TaC on 1.4 nm HfO2 and 0.5 nm SiO2, oxygen plane with 3 N, contact plane with 3 Ru | Our DFT code (PBE) | Vth: 0.295 V | channel charge density: 8.09 10¹²/cm² | effective work function: 4.48 eV | interface separation work (W_sep): 5.43 J/m²
DyIr3B2 [P6/mmm, #191] | r2SCAN meta-GGA | theoretical density: 15.79 g/cc | energy relative to competing phases: 6 meV/atom | total DOS at the Fermi energy: 0.29 per eV per atom
InGaS3 [Cmc21, #36] | HSE06+D3 | computed direct band gap: 2.99 eV | theoretical density: 4.34 g/cc | energy relative to competing phases: -11 meV/atom [expt.: InGaS3 (P61): band gap 2.73 eV (imaging spectroscopic ellipsometry)]
In4As3Sb (ε = −1.2%) | VASP (HSE06, coarse mesh) | log10 of the direct electron Auger coefficient C_n: -25.54 cm⁶/s | log10(direct Auger coefficient C_p): -25.87 cm⁶/s | energy of the lowest X or L valley above the Γ valley: 0.926 eV
Na2SnSe3 [Cc, #9] | r²SCAN+rVV10 | computed energy band gap: 1.57 eV
Sc2HCl [P3m1, #156] | r2SCAN meta-GGA | net magnetic moment μ: 0.00 μB per atom
ilmenite-type ZnSnO3 | r2SCAN meta-GGA | V/N: 11.4 A^3/atom
(100)-oriented Li2PbZnO4 surface [I-4m2, #119] | band alignment in G0W0 (on r²SCAN's bands) | ionisation potential of the most stable crystal face from one-shot GW: 6.33 eV | G0W0 electron affinity: 4.00 eV
VO(PO4) [P4/n] | G0W0 from r²SCAN | computed G₀W₀ quasiparticle band gap: 3.57 eV
Ra2Rh5B4 [Fmmm] | r2SCAN meta-GGA | V/N: 15.6 A^3/atom
rocksalt ZnO [Fm-3m, #225] | PBE0 | V/N: 9.8 A^3/atom [expt.: ZnO (P63mc): volume 11.90 Å³/atom (293 K, diffraction)]
Y3Si5/Si interface at a doping concentration of 3 × 10²⁰ cm⁻³ | DFT (PBEsol) | energy depth of E_F within the slab's own electronic bands: 0.00 eV
W-4Os (ε_glide = −1%) | VASP (PBE) with frozen cores | shear modulus G: 156 GPa | tetragonal shear modulus C′: 163 GPa | Peierls stress σ_P: 0.697 GPa
Mg4Rh3PtGa [I4mm, #107] | r2SCAN meta-GGA | net magnetic moment μ: 0.00 μB per atom
ZrPtZn [Pnma, #62] | the learned potential PET-MAD, at its own relaxed structure and not DFT's | volume after relaxation with a machine learning potential: 17.30 A^3/atom | E_f (MLIP energies, MLIP-relaxed geometries): -0.891 eV per atom | formation energy with respect to competing phases, with relaxations and energies from the same ML interatomic potential: 38 meV/atom
2H-CdI2 [P-3m1, #164] | DD-RSH-CAM with spin-orbit coupling | offset of the lowest direct gap above the band gap calculated with DD-RSH-CAM: 0.35 eV